Calculated properties

In experiments on MoC (P-6m2), the formation enthalpy is -8.4 kJ/mol (simple hexagonal, 298 K). gamma-molybdenum monocarbide was studied in PBE, where its formation energy from the elements equals -0.2 eV per atom.
InGa3S4 (space group P3m1) was studied in PET-MAD-S 1.6+D3(BJ) (machine-learned potential), where its elastic modulus C44 equals 11.03 GPa.
Within PBE, Ta2VMoP4 (space group Pm) (+2% uniaxial strain along [010], other dimensions held) is found to have a calculated energy band gap of 0.0 eV.
Within PBE+D3(BJ), InGaSSe (space group P-6m2) (at 2 GPa) (remark: without LO-TO splitting) is found to have a highest phonon wavenumber at q = 0 (without LO–TO splitting) of 339 1/cm.
Within EAM (force field), CoAg (space group P3m1) (-1% biaxial strain in the (0001) plane) is found to have a volume of 14 Å³ per atom.
Within WC, AlCoPtNi (space group Pmmm) is found to have an average DOS within approximately ±0.2 eV of the Fermi level of 1.028 states/eV per atom, an average Fermi velocity of 2.362 10⁵ m/s, a spin polarization near E_F of -56.56 % and a max. atomic spin moment m_s of 1.233 Bohr magnetons.
Within MACE-MPA-0+D3(BJ) (machine-learned potential), In3GaAl2N6 (space group P3m1) (-1% uniaxial strain along [0001]) is found to have a strain-induced change in total energy of 0.957 meV per atom and an axial stress under uniaxial loading (tensile positive) of -2.290 GPa.
NaLiMn3O6 (space group C2) was studied in PBEsol (remark: doubtful: the gap is so narrow that the bands may be inverted), where its effective mass of electrons equals 2.32 m_e.
Mo4Se5Te3 (space group Pm) was studied in SevenNet-0+D3(BJ) (machine-learned potential), where its bulk modulus B_0 equals 52 GPa.
Within PBE, NiZnSn2 (space group P-3m1) (at 5 GPa) is found to have an average DOS within approximately ±0.2 eV of the Fermi level of 0.358 states/eV per atom and an average Fermi velocity of 9.323 10⁵ m/s.
Measurements on unstrained NaHF2 (R-3m) find a volume of 11.98 Å³/atom (diffraction). NaHF2 (sodium hydrogen fluoride) (space group R-3m) (-3.6% uniaxial strain along [0001]) was studied in optB86b-vdW, where its volume equals 12 Å³ per atom.
Within LDA, cubic CsHgCl3 is found to have an average DOS within approximately ±0.2 eV of the Fermi level of 0.086 states/eV per atom.
FeCoPdNi (space group Pmmm) was studied in PBEsol, where its ρ_calc equals 9.878 g/cm^3, its mean NN distance equals 2.524 Å, its unit-cell edge length a equals 3.554 Å, its unit cell dimension b equals 3.586 Å, its lattice parameter c equals 3.692 Å and its avg. NN distance at the Co site (12 neighbors) equals 2.553 Å.
Within PBE+D3(BJ), ordered In0.25Ga0.75Te0.5Se0.5 (space group P3m1) (-1% uniaxial strain along [0001]) is found to have a volume of 28 Å³ per atom.
Measurements on NbS2 (P-3m1) find a = 3.42, c = 5.938 Å (film, 293 K, synchrotron powder XRD). Measurements on NbS2 (rhombohedral, R3m) find a density of 4.4 g/cm³ (298 K). NbS2 (niobium disulphide) (space group P-3m1) was studied in PBE+D3(BJ), where its unit-cell edge length a equals 3.321 Å, its lattice parameter c equals 5.731 Å, its ρ_calc equals 4.764 g/cm^3 and its mean NN distance equals 2.469 Å.
R-phase BFO (+2.25% biaxial strain in the (0001) plane) was studied in PBEsol (remark: doubtful), where its effective mass of electrons equals 4.08 m_e.
Within LDA (VWN), Ru3Ir (space group Pmm2) (+0.75% biaxial strain in the (010) plane) is found to have an average DOS within approximately ±0.2 eV of the Fermi level of 0.818 states/eV per atom and an average Fermi velocity of 5.762 10⁵ m/s.
Within PBEsol, In3PAs2 (space group I-4m2) is found to have a unit-cell edge length a of 4.262 Å, a lattice parameter c of 18.02 Å, a ρ_calc of 5.329 g/cm^3, a mean NN distance of 2.597 Å, a minimum first-shell coordination distance d_min of As of 2.627 Å and a maximum distance from As to its first-shell neighbors of 2.627 Å.
Ge2SbPO (space group Cm) (-2.25% biaxial strain in the (100) plane) was studied in PET-OMat-S (machine-learned potential), where its volume equals 23 Å³ per atom.
An atomically thin sheet of MgI2 (magnesium iodide) (+0.8% uniaxial strain in its plane, at right angles to a shortest lattice vector) was studied in PBE+D3(BJ), where its EA equals 2.7 eV.
ordered Cd0.25Hg0.25Zn0.5S (space group P3m1) (+2% biaxial strain in the (0001) plane) was studied in PET-MAD-S 1.6 (machine-learned potential), where its strain-induced change in total energy equals 5.747 meV per atom and its avg. in-plane stress (+ = tension) equals 1.994 GPa.
Within r2SCAN, ordered Ba0.5Sr0.5ZrO3 (space group Amm2) (+3.6% biaxial strain in the (001) plane) (remark: doubtful) is found to have an orientationally averaged effective hole mass (harmonic average) of 1.329 m_e.
rhombohedral graphite (carbon) (space group R-3m) (started as C2/m) was studied in PBEsol (remark: doubtful: it includes the strain energy of another functional's geometry), where its energy relative to the R-3m (form 1) phase equals -1.87 meV per atom.
Nb3AlC2 (space group P63/mmc) was studied in revPBE, where its average DOS within approximately ±0.4 eV of the Fermi level equals 0.309 states/eV per atom.
As measured, BaGe2P2 (P42mc) has a volume of 24.66 Å³/atom (diffraction). Within PBEsol, BaGe2P2 (space group I4/mmm) is found to have a volume of 23 Å³ per atom.
Within r²SCAN+D4, LiBiO2 (space group P4mm) (+1.5% biaxial strain in the (100) plane) is found to have a calculated energy band gap of 1.8 eV.
Within PET-MAD-S 1.6+D3(BJ) (machine-learned potential), Sb2SSeI2 (space group Pmn21) (-2% biaxial strain in the (001) plane) is found to have a volume of 30 Å³ per atom.
Within SevenNet-0 (machine-learned potential), HfZrCo6B (space group P4mm) (remark: doubtful: it relaxed to a cell whose proportions differ from the given one's by over 8%) is found to have a Hill-averaged shear modulus G_H of 46.60 GPa, an E_Hill of 128.9 GPa, an elastic modulus C11 of 249.5 GPa, an elastic modulus C12 of 143.8 GPa, an elastic modulus C13 of 165.6 GPa and an elastic modulus C33 of 210.0 GPa.
Within r²SCAN+rVV10, CuIn (space group R-3m) is found to have a formation energy from the elements of 0.2 eV per atom.
ordered Ta0.5Nb0.5P (space group Imm2) was studied in PBE, where its ρ_calc equals 8.742 g/cm^3 and its mean NN distance equals 2.539 Å.
Within PBEsol, ordered Ge0.5Si0.5O2 (space group Cmmm) (+2% biaxial strain in the (100) plane) is found to have a volume of 9 Å³ per atom.
WO3 (tungstic oxide) (space group P4/nmm) was studied in MACE-MPA-0 (machine-learned potential), where its Hill-averaged shear modulus G_H equals 94.65 GPa, its E_Hill equals 240.3 GPa, its elastic modulus C11 equals 329.5 GPa, its elastic modulus C12 equals 199.3 GPa, its elastic modulus C13 equals 83.91 GPa and its elastic modulus C33 equals 235.6 GPa.